Calculated properties

Hf1 N4 V1 Zr2 (P4mm), +2% biaxial strain in the (001) plane, other dimensions held by PBE -> density of states within about 0.2 eV of the Fermi energy 0.478 states/eV per atom, spin polarization near E$_{F}$ 33.98 %, largest atomic spin magnetic moment 1.722 μB, ΔE vs. the undeformed cell 15.67 meV/atom, average in-plane stress (tensile positive) 10.74 GPa
pilsenite (Bi$_{4}$Te$_{3}$) by r2SCAN+rVV10 -> ΔE$_{f}$ -0.19 eV atom⁻¹
Sb (P4/mmm) by TPSS -> density of states within about 0.4 eV of the Fermi energy 0.524 states/eV per atom, E − E(I41/amd) -45.64 meV/atom
Al1 C4 Si1 V6 (P$\bar{6}$m2) by PET-OMat-S (machine-learned potential) (remark: without LO-TO splitting) -> top zone-centre optical mode 700 1/cm
B4 N3 Sb1 (Pmm2) by MACE-MPA-0 (machine-learned potential) (remark: doubtful: it includes the strain energy of another functional's geometry) -> ΔE$_{f}$ -0.07 eV atom⁻¹
La1 O1 Sb1 Zn1 (P4/nmm) by B3LYP -> calculated minimum direct energy gap 0.966 eV
Bi3 S1 Sb3 Se2 Te6, sheet, +4.5% uniaxial strain in its plane, at right angles to a shortest lattice vector, other dimensions held by PBE -> calculated energy band gap 0.75 eV
MnNi3N (P4/mmm) by PBEsol (remark: doubtful) -> ΔE$_{f}$ -0.11 eV atom⁻¹
ordered Ga$_{0.25}$Al$_{0.75}$N (Cm), +0.5% biaxial strain in the (001) plane by HSE06@PBE -> calculated minimum direct energy gap 4.789 eV; vs experiment: Ga0.25Al0.75N (alloy, wurtzite, P63mc): band gap 5.25 eV (film, 300 K, deep-UV photoluminescence)
W3MoSe5Te3 (P3m1) by rev-vdW-DF2 -> ΔE$_{f}$ -0.38 eV atom⁻¹
ordered Si$_{0.5}$Sn$_{0.5}$ (Fm$\bar{3}$m) by PBE -> crystallographic density D$_{x}$ 5.398 g/cm³, average nearest-neighbor distance 2.826 Å, cell length a 5.653 Å, minimum Sn–neighbor distance d$_{min}$ 2.826 Å
ordered Hf$_{0.5}$Ti$_{0.5}$O$_{2}$ (Pc) by PBEsol -> atomic volume 10.5 A^3/atom